Calculated properties

Formula & Space group & System & measured & Functional & Remark & Result \\
\hline
AgTe$_3$ & Im-3m & -0.75% axial strain in the [111] direction & - & GGA-PBE & - & unit-cell parameter a 6.142 Å; mass density 7.032 g/cm^3; mean nearest-neighbour (NN) spacing 3.071 Å; min. Ag–1NN distance 3.071 Å; d$_{max}$ from Ag to its first coordination shell 3.071 Å; average lateral strain 0.291 % \\
SiO2 & P6222 & -2% biaxial strain in the (0001) plane & unstrained SiO2 (P6222): volume = 13.23 Å³/atom (diffraction) & GGA-PBE & - & cell volume per atom 13.8 Å^3/atom \\
SnSi7 & P-43m & - & - & r2SCAN meta-GGA & - & frequency of the lowest Γ-point optical mode (negative values denote imaginary frequencies) 106.2 cm-1 \\
Mg$_4$S$_2$SeTe & R3m & - & - & GGA-PBE & - & enthalpy of formation -1.20 eV/atom \\
PbLaScO4 & I4mm & +3% uniaxial strain along [001] & - & GGA-PBEsol & - & average lateral strain -1.199 % \\
HfN (hafnium nitride) & P6$_3$/mmc & - & - & PW91 & - & electronic density of states at the Fermi level N(E$_F$) 0.277 states/eV per atom \\
In$_3$GaN$_4$ & Pm & - & - & r2SCAN meta-GGA & - & min. Ga–1NN distance 1.947 Å; d$_{max}$ from Ga to its first coordination shell 2.034 Å \\
TiGeO4 & Pmn21 & on the lattice of SnGeO4 & - & GGA-PBEsol & - & calculated electronic band gap 1.46 eV \\
ZnSe$_2$O$_5$ (zinc diselenite) & C2/c & - & ZnSe2O5 (Pbcn): formation enthalpy = -1.151 eV/atom (single crystal, 298.15 K, solution calorimetry) & SevenNet-l3i5 (machine-learned potential) & - & enthalpy of formation -0.92 eV/atom \\
V$_5$B$_2$Si T2 phase & - & +2% strain along [110], no Poisson relaxation & - & PET-OMAD-S (machine-learned potential) & - & strain energy 5.612 meV atom⁻¹; uniaxial stress (+ tensile, − compressive) 8.087 GPa \\
GaN (gallium nitride) & P6$_3$/mmc & at 6 gigapascals & GaN (P63mc) at ambient pressure: volume = 11.52 Å³/atom (diffraction) & DFT-LDA & - & cell volume per atom 12.9 Å^3/atom \\
Zn$_3$GaPAs$_2$ & P-6m2 & using the Zn$_3$InPAs$_2$ cell parameters & - & GGA-PBEsol & - & density of states within about 0.2 eV of the Fermi energy 0.531 states/eV per atom \\
YF$_3$ (yttrium fluoride) & P-3m1 & at 12 gigapascals & YF3 (orthorhombic YF3 type, Pnma) at ambient pressure: density = 5.069 g/cm³ (X-ray density, X-ray diffraction) & GGA-PBEsol & - & unit-cell parameter a 3.749 Å; length of lattice vector c 4.211 Å; mass density 4.726 g/cm^3; mean nearest-neighbour (NN) spacing 2.174 Å \\
BaLiTeF & P4/nmm & -1.6% biaxial strain in the (110) plane & - & PBE0@PBE & - & calculated electronic band gap 4.03 eV \\
cubic zirconium monophosphide & - & at 7.5 gigapascals & - & optB88-vdW & - & density of states within about 0.2 eV of the Fermi energy 0.443 states/eV per atom; average band velocity magnitude at E$_F$ 8.118 10⁵ m/s \\
Heusler Rh$_2$CuSn & Fm-3m & (001) in-plane biaxial strain of +1.2% & - & DFT-LDA & - & calculated electronic band gap 0.00 eV \\
WO$_2$ (tungsten dioxide) & Fm-3m & at 6 gigapascals & - & optB88-vdW & - & density of states within about 0.2 eV of the Fermi energy 1.507 states/eV per atom; average band velocity magnitude at E$_F$ 1.998 10⁵ m/s \\
spinel Y$_2$CdS$_4$ & - & (001) in-plane biaxial strain of -0.5% & - & r2SCAN meta-GGA & - & static k value 12.9 \\
Ta$_5$NbN$_6$ & R3 & at 3 gigapascals & - & GGA-PBE & - & cell volume per atom 13.0 Å^3/atom \\
InAlO3 & Cm & - & - & GGA-PBE & - & d$_{avg}$ (In site to first-shell neighbours) 2.159 Å \\
orthorhombic YBa$_2$Cu$_3$O$_7$ & - & - & formation enthalpy = -2660 kJ/mol, or -2.12 eV/atom (solution calorimetry) & GGA-PBEsol & - & enthalpy of formation -1.87 eV/atom \\
epsilon-iron & - & - & Fe (cubic): density = 7.9 g/cm³ & GGA-PBE & doubtful & unit-cell parameter a 2.458 Å; length of lattice vector c 3.886 Å; mass density 9.123 g/cm^3; mean nearest-neighbour (NN) spacing 2.406 Å; min. Fe–1NN distance 2.406 Å; d$_{max}$ from Fe to its first coordination shell 2.458 Å \\
In$_3$GaTe$_4$ & I422 & - & - & GGA-PBE & - & cell volume per atom 32.0 Å^3/atom \\
CuGaO2 & Cmc21 & - & - & DFT-LDA & - & density of states within about 0.2 eV of the Fermi energy 0.384 states/eV per atom \\